First-principles data

Compound  Space group  System  Method  Remark  Result  measured
PtAl  P4/nmm  -  r2SCAN  -  lattice parameter a 4.022 Å; c-axis length 3.654 Å; crystallographic density Dx 12.47 g/cc; mean NN distance 2.528 Å  PtAl (P213): density 12.8 g/cm³ (X-ray)
ordered GaSb0.75P0.25  P-43m, No. 215  -  r2SCAN  -  lattice parameter a 5.962 Å; crystallographic density Dx 5.291 g/cc; mean NN distance 2.512 Å; distance from antimony to the closest atom in its first coordination shell 2.632 Å; maximum distance from Sb to its first-shell neighbors 2.632 Å  -
rhombohedral lanthanum orthoferrite  -  biaxially strained by +1.2% in the (0001) plane  r2SCAN  -  lattice parameter a 5.679 Å; c-axis length 13.33 Å; crystallographic density Dx 6.497 g/cc; mean NN distance 2.103 Å; distance from iron to the closest atom in its first coordination shell 2.026 Å; maximum distance from Fe to its first-shell neighbors 2.026 Å  unstrained LaFeO3 (orthorhombic, Pnma): density 6.63 g/cm³
GaRuSr2  R3m, No. 160  -  r2SCAN  -  lattice parameter a 4.273 Å; c-axis length 25.02 Å; crystallographic density Dx 4.358 g/cc; mean NN distance 2.858 Å; distance from ruthenium to the closest atom in its first coordination shell 2.467 Å; maximum distance from Ru to its first-shell neighbors 2.467 Å  -
GeSi5  Imm2  at 6 GPa  r2SCAN  -  lattice parameter a 3.800 Å; b lattice parameter 11.39 Å; c-axis length 5.369 Å; crystallographic density Dx 3.045 g/cc; mean NN distance 2.316 Å; distance from germanium to the closest atom in its first coordination shell 2.346 Å  -
ZrFeRhGa  F-43m  at 6 GPa  r2SCAN  -  lattice parameter a 6.092 Å; crystallographic density Dx 9.391 g/cc; mean NN distance 2.638 Å; distance from iron to the closest atom in its first coordination shell 2.638 Å; maximum distance from Fe to its first-shell neighbors 2.638 Å; (V − V0)/V0 -2.879 %  -
rock-salt GaN  Fm-3m  -  HSE06  -  lattice parameter a 4.209 Å; crystallographic density Dx 7.458 g/cc; mean NN distance 2.105 Å; distance from gallium to the closest atom in its first coordination shell 2.105 Å; maximum distance from Ga to its first-shell neighbors 2.105 Å  GaN (wurtzite, P63mc): density 6.15 g/cm³ (300 K)
MoMgN2  P6_3/mmc, No. 194  uniaxial strain ε = -2% along [0001]  r2SCAN  -  lattice parameter a 2.919 Å; c-axis length 10.31 Å; crystallographic density Dx 6.475 g/cc; mean NN distance 2.118 Å; distance from magnesium to the closest atom in its first coordination shell 2.128 Å; maximum distance from Mg to its first-shell neighbors 2.128 Å  unstrained MoMgN2 (P63/mmc): a = 2.924 Å (powder XRD)
AgYSr2Se4  P2/m, No. 10  at 2 GPa  r2SCAN  -  lattice parameter a 7.253 Å; b lattice parameter 4.230 Å; c-axis length 7.319 Å; crystallographic density Dx 5.409 g/cc; mean NN distance 2.918 Å; distance from yttrium to the closest atom in its first coordination shell 2.860 Å  -
FeInB2O6  R-3, No. 148  uniaxial strain ε = -2% along [11-20]  HSE06  not the ground state  lattice parameter a 4.727 Å; c-axis length 15.16 Å; crystallographic density Dx 4.963 g/cc; mean NN distance 1.512 Å; distance from boron to the closest atom in its first coordination shell 1.368 Å; maximum distance from B to its first-shell neighbors 1.372 Å  -
Hf2CN4  P-3m1, No. 164  -  r2SCAN  -  lattice parameter a 3.515 Å; c-axis length 8.040 Å; crystallographic density Dx 8.205 g/cc; mean NN distance 1.716 Å  -
YLiS2  R-3m, No. 166  -  PBEsol  -  lattice parameter a 3.862 Å; c-axis length 18.23 Å; crystallographic density Dx 3.384 g/cc; mean NN distance 2.694 Å  a = 3.898, c = 18.56 Å
AlCuNi2  Fmmm, No. 69  -  r2SCAN  -  lattice parameter a 5.284 Å; b lattice parameter 5.287 Å; c-axis length 6.443 Å; crystallographic density Dx 7.673 g/cc; mean NN distance 2.467 Å; mean nearest-neighbour (NN) distance of copper for a coordination number of 12 2.526 Å  -
GaB4As3PSb  P1  -1.6% uniaxial strain along [100]  r2SCAN  -  lattice parameter a 4.942 Å; b lattice parameter 6.105 Å; c-axis length 6.119 Å; crystallographic density Dx 5.257 g/cc; mean NN distance 2.083 Å; distance from boron to the closest atom in its first coordination shell 1.982 Å  -
WTe2  R3m  +3% biaxial strain in the (0001) plane  r2SCAN+rVV10  -  lattice parameter a 3.655 Å; c-axis length 21.06 Å; crystallographic density Dx 8.977 g/cc; mean NN distance 2.747 Å; distance from tungsten to the closest atom in its first coordination shell 2.747 Å; maximum distance from W to its first-shell neighbors 2.748 Å  unstrained WTe2 (orthorhombic, Pmn21): density 9.43 g/cm³ (298 K)
Cd2Mg2SSe3  P3m1, No. 156  -  HSE06  -  lattice parameter a 4.244 Å; c-axis length 13.73 Å; crystallographic density Dx 4.206 g/cc; mean NN distance 2.560 Å  -
ordered Cs0.25K0.75H  I4/mmm, No. 139  biaxially strained by +1.6% in the (001) plane  r2SCAN  -  lattice parameter a 6.011 Å; c-axis length 11.61 Å; crystallographic density Dx 2.013 g/cc; mean NN distance 2.842 Å; distance from cesium to the closest atom in its first coordination shell 3.005 Å; maximum distance from Cs to its first-shell neighbors 3.097 Å  -
magnesium boron nitride  P4/mmm, No. 123  biaxially strained by +1.6% in the (001) plane  r2SCAN  -  lattice parameter a 3.126 Å; c-axis length 7.802 Å; crystallographic density Dx 2.739 g/cc; mean NN distance 1.750 Å; distance from magnesium to the closest atom in its first coordination shell 2.005 Å; maximum distance from Mg to its first-shell neighbors 2.279 Å  Mg3BN3 (tetragonal, high-pressure phase): density 2.75 g/cm³
B6C  R-3m, No. 166  -  r2SCAN  -  lattice parameter a 5.541 Å; c-axis length 12.22 Å; crystallographic density Dx 2.357 g/cc; mean NN distance 1.611 Å  -
Sc2Te  I4/mmm, No. 139  -  r2SCAN  -  lattice parameter a 4.110 Å; c-axis length 16.09 Å; crystallographic density Dx 5.316 g/cc; mean NN distance 2.926 Å; distance from scandium to the closest atom in its first coordination shell 2.906 Å; maximum distance from Sc to its first-shell neighbors 3.023 Å  -
SiSn  R-3m  -0.5% uniaxial strain along [0001]  r2SCAN  -  lattice parameter a 4.213 Å; c-axis length 21.09 Å; crystallographic density Dx 4.511 g/cc; mean NN distance 2.550 Å; distance from silicon to the closest atom in its first coordination shell 2.517 Å; maximum distance from Si to its first-shell neighbors 2.584 Å  -
Tl2MgCl4  C2/m, No. 12  -  r2SCAN  -  lattice parameter a 12.75 Å; b lattice parameter 3.831 Å; c-axis length 8.332 Å; crystallographic density Dx 5.101 g/cc; mean NN distance 2.691 Å; lattice angle β of the conventional cell 113.1 degrees  -
zirconium(IV) sulfide  R-3m, No. 166  -  r2SCAN+D3(BJ)  -  lattice parameter a 3.675 Å; c-axis length 17.90 Å; crystallographic density Dx 3.695 g/cc; mean NN distance 2.563 Å  ZrS2 (hexagonal, P-3m1): density 3.87 g/cm³
ordered In0.25Al0.75N  Pm, No. 6  -  r2SCAN  -  lattice parameter a 5.189 Å; b lattice parameter 3.195 Å; c-axis length 5.591 Å; crystallographic density Dx 4.511 g/cc; mean NN distance 1.911 Å; lattice angle β of the conventional cell 90.31 degrees  -
copper aluminium diselenide  P4_2/m, No. 84  biaxially strained by +2.25% in the (001) plane  HSE06  -  lattice parameter a 6.240 Å; c-axis length 6.170 Å; crystallographic density Dx 3.435 g/cc; mean NN distance 2.324 Å; distance from selenium to the closest atom in its first coordination shell 2.294 Å; maximum distance from Se to its first-shell neighbors 2.415 Å  unstrained CuAlSe2 (chalcopyrite, I-42d): density 4.7 g/cm³
chromium tetraboride  Immm, No. 71  uniaxial strain ε = -0.8% along [100]  r2SCAN  -  lattice parameter a 2.826 Å; b lattice parameter 4.739 Å; c-axis length 5.465 Å; crystallographic density Dx 4.322 g/cc; mean NN distance 1.795 Å; distance from boron to the closest atom in its first coordination shell 1.722 Å  CrB4 (Immm): a = 2.872, b = 4.748, c = 5.486 Å (293 K, diffraction, on the paper's own axes); unstrained CrB4 (Pnnm): density 4.25 g/cm³ (theoretical density)
FeC2N2S2  C2/m  -0.75% uniaxial strain along [100]  r2SCAN+rVV10  not the ground state  lattice parameter a 10.47 Å; b lattice parameter 3.695 Å; c-axis length 6.126 Å; crystallographic density Dx 2.490 g/cc; mean NN distance 1.420 Å; distance from sulfur to the closest atom in its first coordination shell 1.640 Å  FeC2N2S2 (C2/m): a = 10.63, b = 3.742, c = 6.168 Å (10 K, neutron powder diffraction, on the paper's own axes)
Al3P2Sb  P3m1, No. 156  -  r2SCAN  -  lattice parameter a 4.029 Å; c-axis length 9.924 Å; crystallographic density Dx 3.151 g/cc; mean NN distance 2.415 Å; distance from antimony to the closest atom in its first coordination shell 2.568 Å; maximum distance from Sb to its first-shell neighbors 2.655 Å  -
Au3Pd  Pmm2, No. 25  -  r2SCAN  -  lattice parameter a 2.878 Å; b lattice parameter 4.769 Å; c-axis length 4.918 Å; crystallographic density Dx 17.16 g/cc; mean NN distance 2.835 Å; minimum distance from Au to any other atom 2.825 Å  -
Hf2SiP3  P-4m2  -  PBEsol  -  lattice parameter a 3.472 Å; c-axis length 7.941 Å; crystallographic density Dx 8.292 g/cc; mean NN distance 2.578 Å  -
BaMgB2O5  C2  +1% biaxial strain in the (100) plane  HSE06  -  lattice parameter a 6.331 Å; b lattice parameter 9.315 Å; c-axis length 4.150 Å; crystallographic density Dx 3.606 g/cc; mean NN distance 1.580 Å; distance from barium to the closest atom in its first coordination shell 2.716 Å  -
InSbSSe2  P3m1, No. 156  -  r2SCAN+D3(BJ)  -  lattice parameter a 3.944 Å; c-axis length 9.401 Å; crystallographic density Dx 5.593 g/cc; mean NN distance 2.726 Å; distance from indium to the closest atom in its first coordination shell 2.648 Å; maximum distance from In to its first-shell neighbors 2.823 Å  -